Simulation summary

Compound	Symmetry	Case	Method	Remark	Result	measured
MoGeSi	I4mm	+3% biaxial strain in the (001) plane	DFT (PBE)	-	a 3.376 Å; unit cell dimension c 7.995 Å; density ρ 7.169 g/cm^3; average nearest-neighbor distance 2.624 Å; smallest first-neighbour distance of molybdenum 2.661 Å; maximum distance from Mo to its first-shell neighbors 2.736 Å	-
fcc aluminium	-	at p = 3 GPa	DFT (r2SCAN)	-	a 3.950 Å; density ρ 2.909 g/cm^3; average nearest-neighbor distance 2.793 Å; smallest first-neighbour distance of aluminum 2.793 Å; maximum distance from Al to its first-shell neighbors 2.793 Å; ΔV/V$_0$ -2.930 %	Al (Fm-3m) at ambient pressure: density = 2.7 g/cm³ (cast); Al (fcc, Fm-3m) at ambient pressure: a = 4.05 Å (298 K, X-ray diffraction)
Ba3SnO4	-	sheet, +2% uniaxial strain along a shortest lattice vector	DFT (PBEsol)	doubtful	a 4.772 Å	-
orthorhombic Fe$_2$Ni	Fmmm	-	DFT (PBE)	-	a 3.512 Å; unit cell dimension b 3.519 Å; unit cell dimension c 11.10 Å; density ρ 8.251 g/cm^3; average nearest-neighbor distance 2.486 Å	-
orthorhombic ordered W$_{0.5}$Mo$_{0.5}$N	Pmm2	-	DFT (PBEsol)	-	a 2.843 Å; unit cell dimension b 2.850 Å; unit cell dimension c 4.928 Å; density ρ 12.80 g/cm^3; average nearest-neighbor distance 2.158 Å	-
tetragonal Pb$_2$Cd$_3$ZnSe$_6$	P4/mmm	at p = 0.5 GPa	DFT (r2SCAN)	-	a 4.153 Å; unit cell dimension c 17.00 Å; density ρ 7.311 g/cm^3; average nearest-neighbor distance 2.763 Å; smallest first-neighbour distance of lead 2.937 Å; maximum distance from Pb to its first-shell neighbors 3.007 Å	-
tetragonal Ba$_2$TiPbO$_6$	P4/mmm	-	DFT (PBE)	-	a 4.194 Å; unit cell dimension c 8.339 Å; density ρ 7.082 g/cm^3; average nearest-neighbor distance 2.200 Å; smallest first-neighbour distance of titanium 1.923 Å; maximum distance from Ti to its first-shell neighbors 2.097 Å	-
cubic BeCo	Pm-3m	-	DFT (PBEsol)	-	a 2.576 Å; density ρ 6.603 g/cm^3; average nearest-neighbor distance 2.231 Å	a = 2.62 Å (cP2), density = 6.307 g/cm³ (X-ray density)
tetragonal Ca$_2$SbTaO$_6$	I4/m	at p = 2 GPa	DFT (PBE)	-	a 5.744 Å; unit cell dimension c 8.339 Å; density ρ 5.780 g/cm^3; average nearest-neighbor distance 2.110 Å; smallest first-neighbour distance of tantalum 1.976 Å; maximum distance from Ta to its first-shell neighbors 2.001 Å	-
rhombohedral Cs$_2$GeCl$_3$I$_3$	R3m	-	DFT (PBEsol)	-	a 7.829 Å; unit cell dimension c 18.61 Å; density ρ 4.164 g/cm^3; average nearest-neighbor distance 2.783 Å; smallest first-neighbour distance of germanium 2.312 Å; maximum distance from Ge to its first-shell neighbors 2.312 Å	-
tetragonal Ti$_4$MnTl$_2$	I4/mcm	-	DFT (PBE)	-	a 10.44 Å; unit cell dimension c 5.084 Å	-
delafossite silver cobaltite	R-3m	-	DFT (PBE)	-	a 2.848 Å; unit cell dimension c 18.73 Å; density ρ 7.527 g/cm^3; average nearest-neighbor distance 2.111 Å; minimum distance from Ag to any other atom 2.700 Å	a = 2.873, c = 18.336 Å (3-layer polytype, powder)